DFT results

At the PBE level, 51R-SiC ((0001)-plane biaxial strain: -0.8%) shows an E_strained − E_unstrained of 2.520 meV atom⁻¹ and an average in-plane normal stress (+ tensile, − compressive) of -4.797 GPa.
When FeNi (alloy, Fm-3m) is measured, the saturation moment per atom is 1.64 μB (magnetic induction). At the PBE level, FeNi in R-3m shows a net spin moment of 1.6 μ_B/atom.